{"formula": "GaAlSb2", "sg": "#160", "case": "neutral interstitial Cu, 32 atoms/cell", "xc": "HSE06 hybrid DFT", "computed largest gap near EF [eV]": 0.572, "computed energy separation between the highest filled and lowest empty states [eV]": 0.000}
{"formula": "GST124 (GeSb2Te4)", "sg": "#160", "case": "substitutional In on the Sb site (site 2 of 2), site fraction 1/8", "xc": "HISS+SOC", "computed largest gap near EF [eV]": 0.239, "computed energy separation between the highest filled and lowest empty states [eV]": 0.239}
{"formula": "LaTiNbO6", "sg": "C2", "case": "N substituting for O (site 2 of 6), 1 in 24", "xc": "r2SCAN meta-GGA", "computed largest gap near EF [eV]": 2.218, "computed energy separation between the highest filled and lowest empty states [eV]": 0.996}
{"formula": "Na2PtTe2", "sg": "Cmc21", "case": "As substituting for Te (5-fold site), 1 in 12", "xc": "DD-PBE0", "remark": "doubtful", "computed largest gap near EF [eV]": 0.561}
{"formula": "InAl3P2As2", "sg": "#156", "case": "substitutional Se on the P site (next to 1 Al and 3 In), site fraction 1/18", "xc": "HSE06 hybrid DFT", "computed largest gap near EF [eV]": 2.094, "maximum local spin moment [μ_B]": 0.044}
{"formula": "boron nitride (BN)", "sg": "#216", "case": "neutral native N interstitial, 54 atoms/cell", "lab value": "undoped BN (β, F-43m): band gap 6.27 eV (indirect)", "xc": "HSEsol", "computed largest gap near EF [eV]": 1.544, "computed energy separation between the highest filled and lowest empty states [eV]": 0.575, "total spin moment per cell [μ_B]": 1, "maximum local spin moment [μ_B]": 0.521}
{"formula": "CaRuO4", "sg": "#80", "xc": "revM06", "remark": "doubtful", "computed largest gap near EF [eV]": 4.116}
{"formula": "ZnSiO3", "sg": "Ibam", "case": "Se substituting for Si, 1 in 8", "xc": "r2SCAN+D3(BJ)-ATM", "computed largest gap near EF [eV]": 4.193, "computed energy separation between the highest filled and lowest empty states [eV]": 4.193}
{"formula": "LiCoC4O4", "sg": "#215", "case": "substitutional Ir on the Co site, site fraction 1/4", "xc": "HSE06 hybrid DFT", "computed largest gap near EF [eV]": 4.878, "computed energy separation between the highest filled and lowest empty states [eV]": 4.878}
{"formula": "BaMg2Sb2", "sg": "#139", "case": "neutral vacant Sb site, 45 atoms/cell", "xc": "HSE06 hybrid DFT", "computed largest gap near EF [eV]": 0.653, "total spin moment per cell [μ_B]": 1, "maximum local spin moment [μ_B]": 0.062}
{"formula": "Mg2Cd4Se3Te3", "sg": "#8", "case": "neutral vacant Mg site (next to 3 Se and 1 Te), 36 atoms/cell", "xc": "WC", "computed largest gap near EF [eV]": 0.937, "computed energy separation between the highest filled and lowest empty states [eV]": 0.000}
{"formula": "SnGe2SiO8", "sg": "#65", "xc": "HSE06@PBE", "computed largest gap near EF [eV]": 3.779, "computed energy separation between the highest filled and lowest empty states [eV]": 3.779}
{"formula": "bismuth germanate (Bi4Ge3O12)", "sg": "#220", "lab value": "band gap 4.1 eV (eulytite, 298 K, approximate value)", "xc": "DD-r2SCANH", "computed largest gap near EF [eV]": 5.929, "computed energy separation between the highest filled and lowest empty states [eV]": 5.929}
{"formula": "beta-indium monoselenide", "sg": "#194", "lab value": "band gap 1.34 eV (12 K, photoluminescence)", "xc": "B1WC", "computed largest gap near EF [eV]": 1.240, "computed energy separation between the highest filled and lowest empty states [eV]": 1.240}
{"formula": "MgPb2Se3", "sg": "#164", "case": "substitutional Te on the Se site (next to 6 Pb), site fraction 1/12", "xc": "mTASK", "computed largest gap near EF [eV]": 1.411, "computed energy separation between the highest filled and lowest empty states [eV]": 1.411}
{"formula": "RbCN5O2", "sg": "#1", "case": "substitutional Ba on the Rb site, site fraction 1/4", "xc": "r2SCAN50", "remark": "doubtful", "computed largest gap near EF [eV]": 4.374}
{"formula": "Mg4Zn3O7", "sg": "#160", "xc": "mBJ", "computed largest gap near EF [eV]": 4.217, "computed energy separation between the highest filled and lowest empty states [eV]": 4.217}
{"formula": "NaLaTl2I6", "sg": "#146", "xc": "DFT (PBEsol)", "computed largest gap near EF [eV]": 2.825, "computed energy separation between the highest filled and lowest empty states [eV]": 2.825}
{"formula": "Sn2GeSSe5", "sg": "#156", "case": "substitutional Si on the Sn site (site 1 of 2), site fraction 1/8", "xc": "HSE06+D3(BJ)", "computed largest gap near EF [eV]": 0.628, "computed energy separation between the highest filled and lowest empty states [eV]": 0.628}
{"formula": "rhombohedral Bi2Se3", "sg": "R-3m", "case": "Sc substituting for Bi, 7.14% Sc", "lab value": "undoped Bi2Se3 (tetradymite, R-3m): band gap 0.27 eV (298 K)", "xc": "HSE06 hybrid DFT", "computed largest gap near EF [eV]": 1.193, "computed energy separation between the highest filled and lowest empty states [eV]": 1.193}
{"formula": "Ga4Al3As7", "sg": "#1", "xc": "r2SCAN+rVV10", "computed largest gap near EF [eV]": 1.649, "computed energy separation between the highest filled and lowest empty states [eV]": 1.649}
{"formula": "Ca4Mg3H14", "sg": "P-62m", "xc": "HSE06 hybrid DFT", "computed largest gap near EF [eV]": 4.137, "computed energy separation between the highest filled and lowest empty states [eV]": 4.137}
{"formula": "beta-yttrium disilicate", "sg": "#12", "case": "substitutional Fe on the Si site, site fraction 1/6", "xc": "DFT (PBEsol)", "remark": "doubtful", "computed largest gap near EF [eV]": 1.305}
{"formula": "SrTl2SnCl6", "sg": "#146", "xc": "DFT-LDA", "computed largest gap near EF [eV]": 3.172, "computed energy separation between the highest filled and lowest empty states [eV]": 3.172}
{"formula": "AgCoF4", "sg": "P2/m", "case": "Ni substituting for Co, 1 in 4", "xc": "HISS", "remark": "doubtful", "computed largest gap near EF [eV]": 1.084}
{"formula": "Ba2MgP2", "sg": "Ibam", "case": "S substituting for P, 1 in 12", "xc": "r2SCAN meta-GGA", "computed largest gap near EF [eV]": 0.987, "computed energy separation between the highest filled and lowest empty states [eV]": 0.000}
{"formula": "SrI4", "sg": "#2", "xc": "HSE06 hybrid DFT", "computed largest gap near EF [eV]": 2.400, "computed energy separation between the highest filled and lowest empty states [eV]": 2.400}
{"formula": "nickel metaborate (NiB2O4)", "sg": "#15", "case": "substitutional Br on the O site (site 1 of 2), 6.25% Br doping", "xc": "HSE06 hybrid DFT", "remark": "not the ground state", "computed largest gap near EF [eV]": 3.077, "computed energy separation between the highest filled and lowest empty states [eV]": 3.077, "total spin moment per cell [μ_B]": 7, "maximum local spin moment [μ_B]": 1.738}
{"formula": "LuScS2Br2", "case": "sheet", "xc": "DFT (PBEsol)", "computed largest gap near EF [eV]": 2.127, "computed energy separation between the highest filled and lowest empty states [eV]": 2.127}
{"formula": "Sr4Hf3ZrO12", "sg": "#2", "case": "substitutional K on the Sr site (site 2 of 2), site fraction 1/8", "xc": "DFT (PBEsol)", "remark": "doubtful: the moment doesn't fit the electron count, so bands are partly filled on this k-mesh", "computed largest gap near EF [eV]": 4.026, "computed energy separation between the highest filled and lowest empty states [eV]": 0.000}
{"formula": "barium tungstate (BaWO4)", "sg": "#15", "case": "substitutional Si on the O site, site fraction 1/16", "xc": "HSE06 hybrid DFT", "remark": "doubtful: the cells may differ in a second way, such as a distortion that only some of them made, so their differences needn't come from the stated change", "computed largest gap near EF [eV]": 1.566, "computed energy separation between the highest filled and lowest empty states [eV]": 1.566, "total spin moment per cell [μ_B]": 2, "maximum local spin moment [μ_B]": 0.590}
{"formula": "Mg3HgS4", "sg": "#65", "case": "substitutional P on the S site (next to 2 Hg and 4 Mg), site fraction 1/16", "xc": "B1WC", "remark": "doubtful", "computed largest gap near EF [eV]": 0.643, "total spin moment per cell [μ_B]": 0.250, "maximum local spin moment [μ_B]": 0.058}